First-principles data

formula & space group & case & theory & remark & result & experiment \\
\hline
rock-salt aluminum nitride & - & -3.6% biaxial strain in the (001) plane & r²SCAN+D3(BJ)-ATM & without LO-TO splitting & highest zone-center phonon 628 cm-1 & AlN (F-43m): highest zone-centre phonon 646 cm⁻¹ (film, infrared spectroscopic ellipsometry) \\
GaPOS$_3$ & P1, no. 1 & -2.4% uniaxial strain along [001] & DFT-HSE06 & - & theoretical smallest direct gap 4.239 eV & - \\
NbAlC & P4/nmm, no. 129 & - & PET-MAD-S 1.6 (machine-learned potential) & without LO-TO splitting & highest zone-center phonon 733 cm-1 & - \\
KCaSb & P4/nmm, no. 129 & - & DFT-PBEsol & - & elastic constant C13 14.69 GPa; elastic constant C33 32.53 GPa; elastic constant C44 6.79 GPa; median energy of the optical transitions 3.299 eV; Poisson's ratio (Hill average) 0.286; longitudinal speed of sound in a polycrystal 3.348 km/s & - \\
BaAuIn$_3$ & I4mm, no. 107 & - & HISS & without LO-TO splitting & highest zone-center phonon 149 cm-1 & - \\
In$_4$GaN$_5$ & C2/m, no. 12 & - & DFT-HSE06 & - & density 8.374 g/cm³; mean distance to the nearest neighbour 2.232 Å; lattice constant a 10.70 Å; lattice constant b 3.222 Å; lattice constant c 7.913 Å; β of the conventional cell 119.5 ° & - \\
CuZnIn2 & P63/mmc & on the lattice of IrZnIn2 & r²SCAN+SOC & doubtful & density of states within about 0.2 eV of the Fermi level 0.277 states/eV per atom & - \\
SrInGeH & P3m1 & - & DFT-r2SCAN & - & formation energy -0.50 eV/atom & - \\
Pb$_2$SnS$_2$Se & P3m1, no. 156 & - & DFT-PBEsol & - & lattice constant a 4.179 Å; lattice constant c 10.25 Å; density 7.240 g/cm³; mean distance to the nearest neighbour 2.927 Å & - \\
ZrTa3O6 & R-3 & - & DFT-PBEsol & doubtful & static dielectric constant 14.7 & - \\
TiCo$_2$Al$_2$ & I4/mmm, no. 139 & - & DFT-PBEsol & - & formation energy -0.33 eV/atom & - \\
MgMoN$_2$ & P6$_3$mc, no. 186 & - & DFT-r2SCAN & - & electron effective mass 0.57 m_e & - \\
VZrCrRu & P4mm & on the lattice of TaZrCrRu & WC & - & density of states within about 0.2 eV of the Fermi level 0.781 states/eV per atom; mean Fermi velocity 3.263 10⁵ m/s; spin polarisation near the Fermi level -39.95 %; largest spin moment on one atom 1.158 μB & - \\
Sr$_3$Zn$_3$Bi$_2$AsH$_3$ & R3, no. 146 & - & MGGAC & doubtful & electron effective mass 0.15 m_e & - \\
Ca2MgPd2 & Immm & +1.6% biaxial strain in the (001) plane & DFT-PBEsol & - & density of states within about 0.2 eV of the Fermi level 0.422 states/eV per atom; energy relative to the unstrained cell 4.214 meV/atom; mean in-plane stress, positive in tension 1.858 GPa & - \\
Cd$_2$Zn$_2$S$_3$Se & Cmm2, no. 35 & +2.4% uniaxial strain along [010] & MACE-MPA-0 (machine-learned potential) & - & energy relative to the unstrained cell 2.473 meV/atom; uniaxial stress, positive in tension 1.371 GPa & - \\
Y$_2$In$_3$Ga$_3$N$_8$ & P3m1, no. 156 & - & DFT-PBEsol & - & electron effective mass 0.13 m_e & - \\
Y2GaCu3O6 & C2/m & - & DFT-PBEsol & doubtful: it relaxed to a cell whose proportions differ from the given one's by over 8% & volume 13.6 Å³/atom & - \\
silver dicyanamide & Pnma, no. 62 & - & B1WC & - & theoretical smallest direct gap 5.057 eV & - \\
In$_3$AlPNSb$_2$ & Pm, no. 6 & - & BEEF-vdW & - & density of states within about 0.4 eV of the Fermi level 0.164 states/eV per atom & - \\
cadmium silicon phosphide chalcopyrite & - & +2% biaxial strain in the (100) plane, other dimensions held & DFT-PBEsol & - & static dielectric constant 13.9 & - \\
Cd$_5$S$_2$Se$_3$ & R3m, no. 160 & +0.5% biaxial strain in the (0001) plane & DFT-HSE06 & - & lowest optical phonon at the zone centre (negative if imaginary) 26.88 cm⁻¹ & - \\
hexagonal close-packed aluminum & - & - & DFT-HSE06 & - & density of states within about 0.4 eV of the Fermi level 0.358 states/eV per atom & - \\
Ca$_4$La$_2$AlInO$_2$ & I4/mmm, no. 139 & - & DFT-HSE06 & - & transverse speed of sound in a polycrystal 3.281 km/s; elastic Debye temperature 373.7 K & - \\
LaAgMgIn$_4$ & P4/mmm, no. 123 & - & DFT-HSE06 & without LO-TO splitting & highest zone-center phonon 195 cm-1 & - \\
MoPb$_2$ & I4/mcm, no. 140 & - & DFT-HSE06 & - & elastic constant C33 239.3 GPa; elastic constant C44 73.43 GPa; highest zone-centre vibration of the computed cell 198.7 cm⁻¹; Poisson's ratio (Hill average) 0.220; longitudinal speed of sound in a polycrystal 4.097 km/s; transverse speed of sound in a polycrystal 2.454 km/s & - \\
Cs$_2$KInCl$_4$ & P2/m, no. 10 & - & HLE16 & doubtful & hole mass (harmonic mean over directions) 2.548 m_e & - \\
MgZr2Zn & P4/mmm & - & WC & doubtful & mean Fermi velocity 3.348 10⁵ m/s & - \\
K2NiF4-type cesium tetrachlorocadmate & - & - & BEEF-vdW & - & volume 36.3 Å³/atom & volume 33.36 Å³/atom (diffraction) \\
zinc sulfide & R3m, no. 160 & on the lattice of ZnSe & DFT-PBEsol & - & static dielectric constant 11.6 & unstrained ZnS (F-43m): static permittivity 8.32 (experimental value quoted from earlier work) \\
B$_3$Al$_2$N$_3$P$_2$ & R3m, no. 160 & - & HISS & - & theoretical band gap 0.00 eV & - \\
AuGaSTe & I2$_1$2$_1$2$_1$, no. 24 & - & optB88-vdW & - & formation energy -0.28 eV/atom & - \\